InGa2Zn [P4/mmm] by HSE06 (remark: doubtful: it relaxed to a cell whose proportions differ from the given one's by over 8%) → calculated energy gap 0.00 eV
cubic silicon nitride by sX-LDA → calculated energy gap 4.57 eV; vs experiment: band gap 5.05 eV
HgMoO4 [C2/c], -1.2% biaxial strain in the (100) plane by vdW-DF3-opt1 → calculated energy gap 2.00 eV
C2PTa3 [#194] by HSE12s → calculated energy gap 0.00 eV